DFT results

We ran DFT-r2SCAN on tetragonal Li₂Mg₂NiPtIn₂ (P4̄m2) and found that its formation energy per atom is -0.5 eV per atom.
When monoclinic FePt (iron platinum) (Cm) is calculated with DFT-r2SCAN, the formation energy per atom is -0.2 eV per atom. Experimentally, FePt (P4/mmm) has a formation enthalpy of -46 kJ/mol (high-temperature direct synthesis calorimetry).
We ran DFT-r2SCAN on orthorhombic SrTaS₃ (Pnma) and found that its formation energy per atom is -1.6 eV per atom.
When tetragonal FePt₁₅Zn₄ (P4/mmm) is calculated with DFT-r2SCAN, the formation energy per atom is -0.4 eV per atom.
We ran DFT-r2SCAN on Sc5Mg2RhPt2 (P4/mbm) and found that its formation energy per atom is -0.8 eV per atom.
We ran DFT-r2SCAN on monoclinic LaAsP (P2₁/c) and found that its formation energy per atom is -1.2 eV per atom.
We ran DFT-r2SCAN on tetragonal V₃NiRu₄ (I4/mmm) and found that its formation energy per atom is -0.3 eV per atom.
We ran r2SCAN+U on orthorhombic RbUMoO₆ (Imma) and found that its formation energy per atom is -2.5 eV per atom.
We ran DFT-r2SCAN on trigonal BaCaPt₂Sn₂ (P3̄m1) and found that its formation energy per atom is -0.9 eV per atom.
We ran DFT-r2SCAN on hexagonal Sc₃Ru₃BP₂ (P6̄2m) and found that its formation energy per atom is -1.1 eV per atom.
When monoclinic KNbBr₆ (C2/c) is calculated with r2SCAN+rVV10, the formation energy per atom is -1.3 eV per atom.
We ran DFT-r2SCAN on tetragonal ordered Hf₀.₅Zr₀.₅Ag₂ (P4/mmm) and found that its formation energy per atom is 0.0 eV per atom.